Computed values

crystal & symmetry & system & experiment & theory & remark & result \\
\hline
HfZr2SnO8 & P2 & (1 1 -1)-oriented surface & - & the study of adsorption in HSE06+D4 (starting from r2SCAN's structures) & - & NH3 adsorption energy (HSE06+D4) -2.08 eV \\
Li3CuO3 & P42/mnm & - & density = 3.17 g/cm³ (Li3AuO3 type, powder) & DFT-r2SCAN & - & density 3.29 g/cm^3; energy above the lowest-energy combination of other phases -44 meV/atom; cohesive energy per atom 4.08 eV per atom \\
LaNiRuB2 & I-4m2 & - & - & DFT-r2SCAN & - & magnetic moment per atom 0.00 μ_B/atom \\
one-dimensional long-period superstructure PdCu3 & P4/mmm & - & PdCu3 (P4mm): volume = 12.61 Å³/atom (diffraction) & DFT-r2SCAN & - & cell volume per atom 12.4 Å^3/atom \\
Bi8NbSb7O32 & P-1 & - & - & DFT-r2SCAN & - & magnetic moment per atom 0.00 μ_B/atom \\
Co7Pd24Pb & Pm-3m & - & - & DFT-r2SCAN & - & density 11.31 g/cm^3; energy above the lowest-energy combination of other phases 43 meV/atom; cohesive energy per atom 4.21 eV per atom; D(EF) 1.09 per eV per atom \\
SrInBi & Pnma & - & - & r2SCAN+rVV10 & - & density 6.57 g/cm^3; energy above the lowest-energy combination of other phases 15 meV/atom; cohesive energy per atom 3.10 eV per atom; D(EF) 0.16 per eV per atom \\
Ca2Mg2As2O & I4/mmm & - & - & DFT-HSE06 & - & theoretical Eg (direct) 1.78 eV; theoretical Eg^SOC 1.66 eV; density 3.67 g/cm^3; energy above the lowest-energy combination of other phases 9 meV/atom \\
CdBeS2 & Pna2_1 & - & - & r2SCAN+U, scaled to measurement & - & Mn²⁺ emission energy (r2SCAN+U) 2.22 eV \\
Cu4BiP10 & R3m & - & - & DFT-r2SCAN & - & K0 87 GPa \\
Au6InAl2 & C2/c & (1 1 -1)-oriented surface & - & r2SCAN+rVV10 & - & specific surface energy 1.07 J m⁻² \\
CdAlAsSe & R3m & Tl on Cd's site & - & the study of a defect (r2SCAN+rVV10, against HSE06's band edges, with one trapped carrier's self-interaction removed) & - & defect formation energy E_f (EF at midgap, most favorable chemical potentials) 0.89 eV \\
Y6C2N & C2/m & - & - & DFT (LDA) & - & cell volume per atom 20.9 Å^3/atom \\
Mn2CoB2 & P4/mbm & - & - & r2SCAN+rVV10 & - & cell volume per atom 9.0 Å^3/atom \\
ordered In1.5Ga0.5O3 & R-3 & - & - & DFT-HSE06 & - & electron complexity factor (HSE06) 1; minimum eigenvalue of the electron effective mass tensor at the HSE06 level 0.23 m_0; largest principal electron effective mass (HSE06) 0.24 m_0; assured n-type complexity factor calculated with the HSE06 hybrid functional 1; assured m*_DOS,e (HSE06) 0.23 m_0; minimum direct CB1–CB2 splitting near the CBM (HSE06, up to 5 eV) 4.09 eV \\
LiPt2 & Fd-3m & (311) surface & - & DFT-r2SCAN & - & WF 4.89 eV \\
ordered CdTe0.25Se0.75 & P-43m & - & - & r2SCAN+rVV10 & - & ΔE for the lowest-energy site swap of two unlike atoms 4.45 eV \\
Ba7Sr8TaO4(O2)14 & P1 & (1 1 -1)-oriented surface & - & DFT-r2SCAN & may be polar & specific surface energy 0.38 J m⁻² \\
sillenite-type Bi12GeO20 & - & - & optical gap = 3.0 eV (approximate absorption edge) & r2SCANh & - & theoretical band-gap energy 3.65 eV \\
YPd & Pm-3m & - & - & DFT-r2SCAN & - & K0 97 GPa \\
Na23Ba6Ag & Fm-3m & (100) surface & - & DFT-r2SCAN & - & WF 2.61 eV \\
CuCd2AlS4 & I-42m & - & - & DFT-HSE06 & - & theoretical Eg (direct) 2.31 eV; theoretical Eg^SOC 2.30 eV; density 4.20 g/cm^3; energy above the lowest-energy combination of other phases 19 meV/atom \\
(As3S4)(AsF6) & Pbcm & - & - & r2SCAN+rVV10 & - & ΔEf -1.31 eV per atom \\
CuZn2AlTe4 & I-42m & Hg on Al's site & - & the study of a defect (r2SCAN, against HSE06's band edges) & - & defect formation energy E_f (EF at midgap, most favorable chemical potentials) -0.13 eV \\